compound, space group, case, experimental value, theory, remark, result
MnFeGe, "P63/mmc, hexagonal", under 6 GPa pressure, -, DFT-PBEsol, -, density of states within about 0.2 eV of the Fermi level 0.726 states/eV per atom; spin polarisation near the Fermi level 2.80 %; largest spin moment on one atom 2.197 μB
HfTiIr2Co2Ga2, P-4m2, -, -, mBEEF, -, density of states within about 0.2 eV of the Fermi level 0.261 states/eV per atom; spin polarisation near the Fermi level 94.37 %; largest spin moment on one atom 1.313 μB
Hf4InSn, "Cmmm, orthorhombic", -, -, HSE12s, -, density of states within about 0.2 eV of the Fermi level 0.393 states/eV per atom
Pd6AuCu, "P4/mmm, tetragonal", -2.4% uniaxial deformation along [001], -, r2SCAN+SOC, doubtful, density of states within about 0.2 eV of the Fermi level 1.016 states/eV per atom
NpPt, "Cmcm, orthorhombic", biaxially strained by +1% in the (001) plane, -, DFT-HSE06, -, "density of states within about 0.2 eV of the Fermi level 0.529 states/eV per atom; spin polarisation near the Fermi level 12.45 %; largest spin moment on one atom 3.790 μB; energy relative to the unstrained cell 0.996 meV/atom; mean in-plane stress, positive in tension 0.546 GPa"
Pb2Ge3, "R3m, rhombohedral", -, -, BEEF-vdW, -, density of states within about 0.2 eV of the Fermi level 0.168 states/eV per atom
SiSe2, P63/mmc, -, -, DFT (LDA), doubtful, density of states within about 0.2 eV of the Fermi level 0.392 states/eV per atom
aluminum antimonide, "Cm, monoclinic", -, -, r2SCAN-L, doubtful, density of states within about 0.2 eV of the Fermi level 0.290 states/eV per atom
YFe2CoC, "P4/mmm, tetragonal", -, -, r2SCAN+rVV10, -, density of states within about 0.2 eV of the Fermi level 0.826 states/eV per atom; spin polarisation near the Fermi level -69.99 %; largest spin moment on one atom 2.560 μB
Au4AgIn, "Cmmm, orthorhombic", -, -, SG4, -, density of states within about 0.2 eV of the Fermi level 0.281 states/eV per atom
CoNiFe6, "Cmmm, orthorhombic", shear strain of +6.75% between the [010] and [100] directions, -, DFT-r2SCAN, -, density of states within about 0.2 eV of the Fermi level 0.579 states/eV per atom; spin polarisation near the Fermi level -55.83 %; largest spin moment on one atom 2.861 μB; energy relative to the unstrained cell 20.41 meV/atom; shear stress 8.632 GPa
YTaGa, "P4/nmm, tetragonal", -, -, DFT (LDA), -, density of states within about 0.2 eV of the Fermi level 0.717 states/eV per atom
iron monoboride, "Pnma, orthorhombic", -, "ordered moment 1.1 μB (for Fe, 4 K, magnetisation), magnetic anisotropy constant 0.4 MJ/m³ (an effective constant for the orthorhombic crystal, at room temperature)", DFT-PBEsol, -, density of states within about 0.2 eV of the Fermi level 0.802 states/eV per atom; spin polarisation near the Fermi level -76.74 %; largest spin moment on one atom 1.164 μB; magnetocrystalline anisotropy (positive for an easy axis) 0.009 meV/atom; magnetocrystalline anisotropy per volume (positive for an easy axis) 0.181 MJ/m³; orbital moment of the most magnetic element 0.025 μB
sulfur, "P42/mnm, tetragonal", under 4 GPa pressure, -, r2SCAN+D3(BJ)+SOC, doubtful, density of states within about 0.2 eV of the Fermi level 0.515 states/eV per atom
Pb4SiC5, "R3m, rhombohedral", -, -, rev-vdW-DF2, -, density of states within about 0.2 eV of the Fermi level 0.365 states/eV per atom
Y4Ag3Zn, P4/mmm, +1% biaxial strain in the (001) plane, -, DFT (LDA), -, density of states within about 0.2 eV of the Fermi level 0.735 states/eV per atom